Computed values

tetragonal lanthanum gold silicide (La3Au5Si2) (P4/mmm)
functional: r2SCAN meta-GGA
remark: the magnetic order is undecided
largest atomic moment: 0.20 μB
magnetisation: 0.05 T
size of the spin polarisation at Fermi level: 4 %

orthorhombic manganese oxide (MnO3) (Ama2)
functional: r2SCAN meta-GGA
largest atomic moment: 0.65 μB
magnetisation: 0.00 T
lead of parallel spins over the best other order: -33 meV per magnetic atom

tetragonal chromium niobium oxide (Cr2Nb5O4) (I4/mmm)
functional: r2SCAN meta-GGA
largest atomic moment: 0.43 μB
magnetisation: 0.06 T
size of the spin polarisation at Fermi level: 12 %
lead of parallel spins over the best other order: 6 meV per magnetic atom

cubic bismuth nickel oxide (Bi3Ni3O11) (Pn-3)
functional: r2SCAN meta-GGA
remark: the magnetic order is undecided
largest atomic moment: 0.11 μB
magnetisation: 0.06 T
lead of parallel spins over the best other order: 3 meV per magnetic atom

orthorhombic manganese fluoride (MnF4) (Cmce)
functional: r2SCAN+U
largest atomic moment: 2.35 μB
magnetisation: 0.00 T
lead of parallel spins over the best other order: -10 meV per magnetic atom

hexagonal chromium boride (CrB2) (P63/mmc)
functional: r2SCAN meta-GGA
largest atomic moment: 1.82 μB
magnetisation: 0.00 T
size of the spin polarisation at Fermi level: 0.00 %
lead of parallel spins over the best other order: -42 meV per magnetic atom
experiment: CrB2 (hexagonal C32 (AlB2-type), P6/mmm): ordered moment 0.5 μB (single crystal, for Cr, neutron scattering)

Ba2Fe3IrAs4 (C222)
functional: r2SCAN meta-GGA
largest atomic moment: 2.90 μB
magnetisation: 0.11 T
size of the spin polarisation at Fermi level: 19 %
lead of parallel spins over the best other order: -157 meV per magnetic atom

tetragonal lithium iron fluoride (Li2FeF4) (I41/amd)
functional: r2SCAN+U
largest atomic moment: 3.36 μB
magnetisation: 0.00 T
lead of parallel spins over the best other order: -4 meV per magnetic atom

monoclinic AgCuRhTiO4 (Pm)
functional: r2SCAN+U
remark: the magnetic order is undecided
largest atomic moment: 0.19 μB
magnetisation: 0.01 T
size of the spin polarisation at Fermi level: 12 %
lead of parallel spins over the best other order: -2 meV per magnetic atom

TaCrC (R-3m)
functional: r2SCAN meta-GGA
largest atomic moment: 2.10 μB
magnetisation: 0.00 T
size of the spin polarisation at Fermi level: 0.00 %
lead of parallel spins over the best other order: -185 meV per magnetic atom

monoclinic Co2In2ZrTeO10 (P21)
functional: r2SCAN+U+rVV10
largest atomic moment: 2.59 μB
magnetisation: 0.00 T
lead of parallel spins over the best other order: -7.6 meV per magnetic atom

monoclinic titanium tungsten oxide (TiW2O7) (Pc)
functional: r2SCAN+U+rVV10
largest atomic moment: 0.87 μB
magnetisation: 0.00 T